{"compound": "tetragonal Co9ZnGa2", "space_group": "P4/mmm, No. 123", "system": "-4.5% isotropic strain within the (001) plane", "method": "DFT (PBEsol)", "calculated electronic band gap [eV]": 0.0}
{"compound": "hexagonal Pb3Si3N8", "space_group": "P-6, No. 174", "method": "r2SCAN meta-GGA", "calculated electronic band gap [eV]": 0.3}
{"compound": "TiAgSi2", "space_group": "P4/nmm", "method": "DFT-LDA", "calculated electronic band gap [eV]": 0.0}
{"compound": "monoclinic CuAu6In2", "space_group": "C2/m, No. 12", "method": "r2SCAN meta-GGA", "calculated electronic band gap [eV]": 0.0}
{"compound": "monoclinic BaPbHgO2Br2", "space_group": "Cm, No. 8", "method": "r2SCAN meta-GGA", "calculated electronic band gap [eV]": 3.1}
{"compound": "Cd3HgZn4Te8", "space_group": "R3m", "method": "r2SCAN meta-GGA", "calculated electronic band gap [eV]": 0.8}
{"compound": "tetragonal ZnSnSb2", "space_group": "I-42d, No. 122", "system": "+1.5% uniaxial strain parallel to [100]", "experiment": "unstrained ZnSnSb2 (I-42d): band gap 0.4 eV", "method": "HISS", "calculated electronic band gap [eV]": 0.8}
{"compound": "TlInBiH", "space_group": "P3m1", "method": "HSE06 hybrid DFT", "calculated electronic band gap [eV]": 0.5}
{"compound": "MgGeO3", "space_group": "Pbca", "system": "-2.25% biaxial strain in the (001) plane, other dimensions held", "experiment": "unstrained MgGeO3 (Pbca): optical gap 5.68 eV (polycrystal, 295 K, diffuse reflectance)", "method": "HSE06 hybrid DFT", "calculated electronic band gap [eV]": 5.2}
{"compound": "Sr2Pd2SiGe5", "space_group": "Amm2", "method": "BLYP", "calculated electronic band gap [eV]": 0.0}
{"compound": "Ag3TaSSe3", "space_group": "R3m", "system": "-2% biaxial strain in the (11-20) plane", "method": "r2SCAN meta-GGA", "calculated electronic band gap [eV]": 1.9}
{"compound": "tetragonal Mg2Pb2SnSe5", "space_group": "I4/mmm, No. 139", "method": "DFT (PBEsol)", "remark": "doubtful: the gap is so narrow that the bands may be crossed or inverted", "calculated electronic band gap [eV]": 0.1}